DFT results

| Formula | Symmetry | System | expt. | Method | Remark | Result |
|---|---|---|---|---|---|---|
| NbW3Ni4Ge4 | Pm | - | - | r2SCAN meta-GGA | - | lattice constant a 6.247 Å; lattice constant b 3.626 Å; lattice constant c 7.196 Å; density 11.92 g/cm³; mean distance to the nearest neighbour 2.425 Å; β of the conventional cell 90.91 ° |
| C16H4F6P2Se2 | P-1 | at 1.5 GPa | - | HSE06+D3 | - | computed band gap 1.87 eV |
| orthorhombic HfInSn | Cmcm | - | - | r2SCAN meta-GGA | - | volume 22.2 Å³ per atom |
| Al3NbO7 | Pnma | - | - | r2SCAN+D3(BJ)-ATM | doubtful | hole mass (harmonic mean over directions) 3.778 m_e |
| monoclinic PS₃F | Pc | - | - | rev-vdW-DF2 | - | computed smallest direct gap 1.989 eV |
| NiAg4 | Immm | - | - | HSE12 | - | volume 16.2 Å³ per atom |
| rhombohedral WSi₄C₅ | R3m | - | - | GGA-PBEsol | - | formation energy -0.03 eV per atom |
| monoclinic CePd₂Al₃In₅ | Cm | -1.5% biaxial strain in the (100) plane | - | GGA-PBEsol | - | net magnetic moment 0.09 μB per atom |
| cubic TiNi₄Pt | F4̄3m | at 10 GPa | - | GGA-PBEsol | - | density of states within about 0.2 eV of the Fermi level 0.960 states/eV per atom |
| trigonal HfPt₂Se₃Te₃ | P3m1 | - | - | HSE06+D3(BJ) | - | volume 22.5 Å³ per atom |
| hexagonal Co₄PtNi | P6̄m2 | - | - | HSE06 hybrid DFT | - | formation energy -0.21 eV per atom |
| rhombohedral Ta₂Mn₃Co | R3̄m | - | - | SevenNet-0 (machine-learned potential) | - | volume 13.1 Å³ per atom |
| trigonal MgZn₃SeTe₃ | P3m1 | - | - | GGA-PBEsol | - | hole mass (harmonic mean over directions) 0.242 m_e; shear modulus (Hill average) 19.06 GPa; Young's modulus (Hill average) 50.51 GPa; elastic constant C11 75.06 GPa; elastic constant C12 35.31 GPa |
| orthorhombic PbSiGe₂ | Pmm2 | - | - | r2SCAN meta-GGA | - | density of states within about 0.2 eV of the Fermi level 0.068 states/eV per atom |
| Al2STe2 | Imm2 | - | - | GGA-PBEsol | - | elastic Debye temperature 221.7 K |
| cubic Ga₄PBi₃ | P4̄3m | - | - | DFT-LDA | - | computed band gap 0.00 eV |
| orthorhombic Mg₂Zn₅O₇ | Imm2 | Imm2 order with 29% unlike pairs | - | GGA-PBEsol | - | hole mass (harmonic mean over directions) 0.650 m_e |
| orthorhombic In₂AlGaP₂As₂ | Cmm2 | - | - | PET-OMat-S (machine-learned potential) | - | energy relative to the P2 order 0.034 meV/atom |
| PtCuO2 | P2/m | - | - | GGA-PBEsol | - | density 10.22 g/cm³; mean distance to the nearest neighbour 1.957 Å; lattice constant a 5.639 Å; lattice constant b 3.137 Å; lattice constant c 5.866 Å; β of the conventional cell 114.5 ° |
| monoclinic C₇H₅BrTe₂ | P2₁ | - | - | r2SCAN+D3(BJ) | - | mean distance from the Te site to its first shell of neighbours 1.919 Å |
| orthorhombic Bi₂WO₆ | Aea2 | -1% biaxial strain in the (100) plane | unstrained Bi2WO6 (Pca21): volume = 13.55 Å³/atom (diffraction) | MACE-MPA-0 (machine-learned potential) | - | volume 14.4 Å³ per atom |
| monoclinic Li₂Y₂SiS₆ | Cc | - | - | GGA-PBEsol | without LO-TO splitting | highest zone-center phonon frequency 536 cm⁻¹ |
| Pd10Au2SeS | I4/mmm | +2% uniaxial strain along [001], other dimensions held | - | mTASK | - | computed band gap 0.00 eV |
| tetragonal SrMg₂Ir₄Si₄ | I4̄2m | - | - | SCAN | doubtful: it includes the strain energy of another functional's geometry | formation energy -0.81 eV per atom |
| tetragonal Sr₂Zn₃Al₅ | P4̄m2 | - | - | r2SCAN-L | - | formation energy -0.29 eV per atom |
| monoclinic CsGaSe₃ | Cc | - | - | HSE06 hybrid DFT | - | formation energy -0.91 eV per atom |
| rhombohedral MgHg₂ZnS₄ | R3m | - | - | PET-OMat-S (machine-learned potential) | - | lowest optical phonon at the zone centre (negative if imaginary) 24.04 cm⁻¹ |
| trigonal HfPt₄Se₇Te₃ | P3m1 | - | - | LAK | - | density of states within about 0.4 eV of the Fermi level 0.243 states/eV per atom |
| hexagonal CaAs | P6̄2m | -0.5% uniaxial strain along [0001] | unstrained CaAs (P-62m): volume = 26.39 Å³/atom (diffraction) | r2SCAN meta-GGA | - | volume 26.4 Å³ per atom |
| tetragonal WRuCu | I4mm | on the lattice of NbRuCu | - | HSE06 hybrid DFT | - | density of states within about 0.2 eV of the Fermi level 0.259 states/eV per atom; spin polarisation near the Fermi level 15.58 %; largest spin moment on one atom 0.544 μB |
| B19 TiAu | Pmma | +1.5% uniaxial strain along [010], other dimensions held | - | LDA (VWN) | - | net magnetic moment 0.26 μB per atom |
| orthorhombic TiTaRe₃ | Fmm2 | at 20 GPa | - | GGA-PBEsol | - | density of states within about 0.2 eV of the Fermi level 0.594 states/eV per atom |